DFT results

table salt (Fm-3m), mode I cleavage on (110), interlayer spacing 1.98 Å at the cut, mixed Na/Cl termination on both faces by DFT-r2SCAN (remark: on a k-mesh that may miss the band edges) => calculated bandgap at a rigid opening displacement of 0.15 Å 5.94 eV, calculated bandgap at a rigid opening displacement of 0.3 Å 5.83 eV, calculated bandgap at a rigid opening displacement of 0.45 Å 5.72 eV, calculated bandgap at a rigid opening displacement of 0.54 Å 5.65 eV, calculated bandgap at a rigid opening displacement of 0.6 Å 5.60 eV, calculated bandgap at a rigid opening displacement of 0.8 Å 5.46 eV
cubic dysprosia, Ti substituting for Dy, Wyckoff 8a site, 6-fold coordinated by O, mean neighbour distance 2.28 Å by DFT-HSE06 (remark: less sure for a partly filled d or f shell; a charge may not be stable; the host's gap may be too narrow; this method missed its lab check) => (0/-) charge transition level above the VBM 5.37 eV, (0/-) charge transition level below the CBM 0.11 eV
adlayer of iPr-dad on Co/Si-terminated CoSi(100), 1.56 nm² cell, iPr-dad: 1,4-diisopropyl-1,4-diazabutadiene by RPBE//rev-vdW-DF2 (remark: not checked against measurements) => average binding energy per adsorbate at 0.6 per nm², with negative meaning bound -0.52 eV, average binding energy per adsorbate at 1.3 per nm², with negative meaning bound -0.23 eV, average binding energy per adsorbate at 1.9 per nm², with negative meaning bound 0.28 eV, average binding energy per adsorbate at 2.6 per nm², with negative meaning bound 1.01 eV
amorphous Ga-Zn oxide (Ga:Zn = 2:1), O atom (bonded to 1 Ga and 2 Zn; 3.12 Å from the defect) at interstitial H (charge +1; as a hydroxyl; nearest metals Ga at 2.4 Å, Zn at 2.5 Å, Zn at 2.5 Å, Ga at 2.7 Å and Ga at 2.8 Å) by HSE06 on r²SCAN geometries (remark: such values missed their lab check; a learned potential made the glass) => ¹⁷O quadrupolar coupling constant C_Q 5.72 MHz
(102) dinickel silicide surface (Pnma), outer planes as cut: Ni/Ni/Ni2/Ni2 at depths of 0.0/0.5/0.9/1.2 Å, axes: 5.0 × 3.7 × 7.0 Å by r²SCAN+rVV10//rev-vdW-DF2 (remark: not checked against measurements) => work function 4.57 eV [lab value: Ni2Si (Pnma): work function 4.9 eV]
H-terminated Ge(110) except at the reaction site, reaction SiH3CH3(g) → SiH2CH3* + H* (dissociative adsorption) at two bonded surface atoms (bare Ge and bare Ge), surface supercell of 1.36 nm² by transition-state theory on r²SCAN+rVV10 (remark: this method missed its lab check on barriers) => log10(rate/s⁻¹) per free site from the gas at 1 Torr, 300 °C -1.3, log10(rate/s⁻¹) per free site from the gas at 1 Torr, 400 °C -0.8, log10(rate/s⁻¹) per free site from the gas at 1 Torr, 500 °C -0.5, log10 of the rate coefficient in s⁻¹ for crossing the barrier out of the adsorbed state at 300 °C 6.0, log10 of the rate coefficient in s⁻¹ for crossing the barrier out of the adsorbed state at 400 °C 6.9, log10 of the rate coefficient in s⁻¹ for crossing the barrier out of the adsorbed state at 500 °C 7.5
clean platinum (111) surface, reaction HfCl4 → HfCl3* + Cl* at a full inhibitor layer of butanethiol (bound by BuSH → C4H9S* + ½ H2; 5.4 per nm²), less one molecule per cell,, in-plane cell area 1.67 nm², pressure of the gas 10 Pa by transition-state theory on r²SCAN+rVV10 (remark: not checked against measurements; from a constrained structure, not a true saddle; the inhibitors move aside, over an unknown barrier; the product can fall back, so it assumes a further step that takes 1 s; the top may be a constrained point on the way into the layer; with estimated vibrations) => base-10 logarithm of the per-site net rate in s⁻¹ at 150 °C, assuming no competing reactions -2.7, base-10 logarithm of the per-site net rate in s⁻¹ at 250 °C, assuming no competing reactions -4.5, base-10 logarithm of the per-site net rate in s⁻¹ at 350 °C, assuming no competing reactions -5.8
WF6·(CH3)3CNH2 adduct preceding gas-phase protolysis to W((CH3)3CNH)F5 and HF, total electron spin 0 by ωB97M-V//ωB97X-D3(BJ) (remark: not checked against measurements) => enthalpy at 298 K with respect to the infinitely separated reactants -51.7 kJ/mol
Mo substituting for Hf in free-standing monolayer 1T-HfSe2 by DFT-HSE06 (remark: such sites, shapes and spins missed their lab check) => overall spin moment when the charge is +2 0.0 Bohr magnetons, nearest-neighbour Mo–Se distance in charge state +2 2.38 angstrom, Bader charge on Mo (q = +2) 1.39 e, overall spin moment when the charge is -1 3 Bohr magnetons, nearest-neighbour Mo–Se distance in charge state -1 2.66 angstrom, Bader charge on Mo (q = -1) 1.21 e
antipolar Pbca phase of Hf0.5Zr0.5O2 with 6.25% of the cations replaced by Y, another 3.12% by Ti and 1.56% of the O atoms removed for charge compensation, zero external stress, random alloy modelled by one Zr15Hf14Y2TiO63 SQS by r²SCAN+rVV10 (remark: not checked against measurements) => energy referenced to the polar Pca21 structure -12.0 meV per formula unit
hydroxylated (010) surface of β-Ga2O3 with OH densities of 5.8 nm⁻² (terminal) and 5.8 nm⁻² (bridging), surface O atom (bonded to H and Ga, and to Hf of the adsorbate; accepting an H bond from O; 0.7 Å below the adsorbate-free surface's top heavy atom) beside the adsorbed product of the step O-H* + Hf(NMe2)4 → O-Hf(NMe2)3* + HNMe2, coverage 0.73 × 10¹⁴ cm⁻² by PBEsol ΔSCF on r²SCAN+rVV10 geometries (remark: its lab check passed, but had no case like this; the product may have lower forms) => BE(O 1s) relative to E_vac of the surface prior to adsorption (single-line experimental calibration) 536.35 eV, ΔEB(O 1s) relative to the substrate line 0.58 eV
two-atom system of uncharged Y and Rh in free space, lowest state found, impact parameter b = 0, vs. Ecm by scalar-relativistic MP2 (remark: not checked against measurements; less sure, as one determinant describes the pair poorly; far from CCSD(T), as second order isn't enough) => minimum internuclear distance at a collision energy of 1 eV 1.614 angstrom, minimum internuclear distance at a collision energy of 3 eV 1.576 angstrom, minimum internuclear distance at a collision energy of 10 eV 1.482 angstrom
aqueous Si-Si cleavage reaction between HF and the SiH2(OH)-Si(OH)3 cluster model of silicon, extra explicit waters: 3, etchant: 1 M, mechanism: associative by LC-ωPBE-D3(BJ)/SMD//B3LYP-D4 (remark: this method missed its lab check) => Gibbs free energy barrier at 25 °C (largest rise from the reactants or any preceding minimum, including off-path minima) 107.5 kJ/mol, log10 of the pseudo-first-order Eyring rate constant per bond in s⁻¹ at 25 °C and 1 mol/L etchant -6.0
m-hafnia, Be substituting for Hf, N↑ − N↓ equivalent to 1 μB at q = -1 and 0 μB at q = -2 by HSE06 + one-dimensional multiphonon theory (remark: it has rearranged away from the named sites; one charge is never the lowest (negative U); the host also self-traps holes; from an extrapolated curve; near or past the s-wave limit, so it only shows fast capture; such values missed their lab check badly, and real capture can be far faster) => hole trapping cross-section at 300 K, direct multiphonon mechanism, trap charge -2 before capture 4.3e-13 cm², hole trapping cross-section at 150 K, direct multiphonon mechanism, trap charge -2 before capture 9.6e-13 cm², hole trapping cross-section at 450 K, direct multiphonon mechanism, trap charge -2 before capture 2.5e-13 cm², direct multiphonon hole capture coefficient at 300 K for the defect in charge state -2 2.8e-06 cm³/s, Ea of the hole-capture cross-section σp(T) around 300 K (initial charge state q = -2) -0.03 eV
amorphous In-Zn oxide (In:Zn = 1:1), O atom (bonded to 2 In and 2 Zn; 3.76 Å from the defect) at an O vacancy (charge +2; the missing O was bonded to 2 In and 2 Zn; nearest metals Zn at 2.1 Å, In at 2.3 Å, In at 2.5 Å, Zn at 3.0 Å and Zn at 3.1 Å) by DFT-r2SCAN (remark: such values missed their lab check; a learned potential made the glass) => ¹⁷O quadrupolar coupling constant C_Q -2.37 MHz, electric-field-gradient (EFG) asymmetry η 0.88
Si on C's site near the interface of SiO2 on 4H-SiC(11-20), 2.0 Å into the 4H-SiC from interface 2, at a site bonded to 4 Si by TASK (remark: one site in one model; includes a wider rearrangement of the stack; not converged with the cell's size; its depth differs with its charge; the same calculation in HSE06 missed its lab check) => +2/0 trap level above the valence band edge of 4H-SiC 0.41 eV
amorphous TiO2 with 4.1 OH per nm², MoO2Cl2 adsorbed on a full inhibitor layer of aniline (bound by aniline + OH* → C6H6N* + H2O; 2.7 per nm²), less one molecule per cell,, 1.46 nm² cell by transition-state theory on HSE06-D3(BJ)//r²SCAN+rVV10 (remark: not checked against measurements; one patch of a glass that a learned potential made; with estimated vibrations) => Arrhenius activation energy for molecular desorption (400 °C) 1.54 eV, lg(k_des/s⁻¹), molecular desorption, T = 250 °C 3.0, lg(k_des/s⁻¹), molecular desorption, T = 400 °C 6.4, lg(k_des/s⁻¹), molecular desorption, T = 550 °C 8.4
orthorhombic (Pca2_1) Hf0.5Zr0.5O2(001) ferroelectric capacitor with W(110) electrodes at zero bias, 8 cation planes thick, ordered alloy, bcc W strained to fit the film, abrupt single-domain model, polarization counted from cubic fluorite, with 1/2 F added for each outermost cation at its top interface, polarized toward the top interface, planes counted from the interface that the polarization points away from by r²SCAN+rVV10 (remark: not checked against measurements) => DOS at the Fermi level in cation layer 1 0.10 per eV per cation, DOS at the Fermi level in cation layer 2 0.0051 per eV per cation, DOS at the Fermi level in cation layer 3 0.00027 per eV per cation, DOS at the Fermi level in cation layer 4 2.1e-05 per eV per cation, DOS at the Fermi level in cation layer 5 3e-05 per eV per cation, DOS at the Fermi level in cation layer 6 0.00033 per eV per cation
CrB-type HfAl (Cmcm), cell edges ordered a < c < b by DFT-r2SCAN => a-axis lattice constant 3.250 angstrom, unit-cell parameter b 10.820 angstrom, unit-cell edge length c 4.271 angstrom [lab value: a = 3.253, b = 10.831, c = 4.282 Å (quoted from Edshammar, on the paper's own axes)]
Rb4Au7Sn2 (R-3m), r2SCAN-relaxed structure by DFT-r2SCAN => ⟨vF⟩ 5.49 ×10⁵ m/s
gas-phase dissociation InMe2(NMe3)⁻ → InMe2⁻ + NMe3 by ωB97M-V//ωB97X-D3(BJ) (remark: not checked against measurements) => ΔE_diss(0 K) 0.28 eV
pristine (010) facet of Pnma NiSi (smallest lattice constant b), C atom (bonded to H and 2 C, and to Si of the surface; one of 2 alike) of intact adsorbed NiCp2, coverage 0.89 × 10¹⁴ cm⁻² by RPBE ΔSCF on r²SCAN+rVV10 geometries (remark: its lab check passed, but had no case like this; the thin slab distorts; the surface is metastable, as it has a lower form; partly dissociated, with a bond stretched by over 18%) => EB(C 1s) (EF = 0, calibrated to one experimental line) 283.98 eV
two-atom system of uncharged Ti and As in free space, lowest electronic state found, relative to the separated-atom limit by scalar-relativistic Hartree-Fock (remark: not checked against measurements) => V(r = 1.2 Å) 49.56 eV, V(r = 1.3 Å) 32.78 eV, V(r = 1.4 Å) 21.96 eV, V(r = 1.5 Å) 14.86 eV, V(r = 1.6 Å) 10.10 eV, V(r = 1.8 Å) 4.678 eV
Ba-doped SrTiO3 perovskite (1 Ba replacing Sr per 4 f.u.), (001) film at +2% biaxial strain, space group Pmm2 by HSE06 on r²SCAN+rVV10 geometries (remark: not checked against measurements; functionals give different space groups; for one orientation of the dopants) => calculated Eg 3.68 eV
amorphous InGaZnO4 (cooled at 270 K/ps), O atom (bonded to 1 In, 1 Ga and 1 Zn; 3.10 Å from the defect) at an O vacancy holding one H (charge +1; as H on metal; the missing O was bonded to 2 In, 1 Ga and 1 Zn; nearest metals Ga at 1.8 Å, Zn at 2.2 Å, In at 2.6 Å, In at 2.8 Å and Ga at 3.3 Å) by DFT-r2SCAN (remark: not checked against measurements; a learned potential made the glass; without the cell's charged background, about 0.2 eV higher per unit of positive charge; with the core hole its sign may differ) => O 1s binding energy shift without final-state effects, relative to the O average in the defect-free film 0.14 eV, defect-induced initial-state shift in the O 1s binding energy of the same atom 0.18 eV
gas-phase dissociative electron attachment e⁻ + CH2(SiMe3)2 → CH2SiMe3 + SiMe3⁻, parent molecule: bis(trimethylsilyl)methane by r²SCAN-D4//ωB97X-D3(BJ) (remark: not checked against measurements) => Eth (thermochemical, 0 K) 2.92 eV
monoclinic ZrO2 (P21/c), Ge on Zr's site next to interstitial F, in its lowest form at each charge by DFT-HSE06 (remark: it may have changed its form; not checked against measurements) => formation energy relative to the unstrained crystal at +1% strain under [100] uniaxial stress, charge -3, Fermi energy at the valence band edge -155 meV
Al(Zr) substitutional point defect at the 180° domain wall with (010) wall plane in FE orthorhombic Pca2_1 ZrO2, defect at (0, 0, 0) of the nonpolar prototype cell, charge state -1, one per 54 Å² of a wall that preserves the tetragonal pattern and polar-layer registry by LDA on r²SCAN+rVV10 geometries (remark: not checked against measurements; the wall slides freely from some places; uncorrected for its images' field, which can attract the wall) => defect-to-DW binding energy (positive means attraction) 0.397 eV
Y in place of Zr paired with a vacancy of O at the 180° domain wall on (010) in polar orthorhombic (Pca21) ZrO2, with the tetragonal pattern kept and the polar layers in register, charge +1, defect at (0, 0, 0) and (0.25, -0.25, -0.25) of the non-polar parent's cell, 3-fold O site, one defect per 54 Å² of wall by HSE06 on r²SCAN+rVV10 geometries (remark: not checked against measurements; uncorrected for its images' field, which can attract the wall; the defect changes its form as the wall passes) => abs(E_domain 1 − E_domain 2) of the defect 0.037 eV
gas-phase dissociation SeH(SiMe3) → SeH + SiMe3 by PBE0-D3(BJ)//ωB97X-D3(BJ) (remark: not checked against measurements) => bond dissociation energy D_0 3.47 eV
tetragonal (P42/nmc) Hf0.5Zr0.5O2 with La on 12.5% of the cation sites, Ge on 6.25% of the cation sites and compensating vacancies on 3.12% of the O sites, stress-free, one quasi-random Hf13Zr13La4Ge2O62 cell by r²SCAN+rVV10 (remark: this method missed its lab check; the tetragonal cell is distorted, and is tetragonal only on average; linear only in small fields; the atoms moved further after the cell was relaxed, which leaves some stress) => mean strain-clamped static permittivity, electronic plus ionic 27.3, lowest principal clamped static permittivity ε^S 23.1, intermediate principal value of the clamped static dielectric tensor 25.4, largest principal static relative permittivity ε^S 33.3
gallium(III) arsenide, Si interstitial defect, defects of charge +2, ignoring scattering from mobile carriers by PBEsol (partly with r²SCAN force constants) + T-matrix and Boltzmann transport (remark: the same calculation in r2SCAN missed its lab check on dopants that give free carriers; the defect's scattering is probably a little low; from a small supercell, whose images affect the defect strongly) => concentration of defects at which the phonon thermal conductivity at 300 K falls by 10% 1.6e+19 cm⁻³, concentration of defects at which the phonon thermal conductivity at 300 K falls by 50% 3e+20 cm⁻³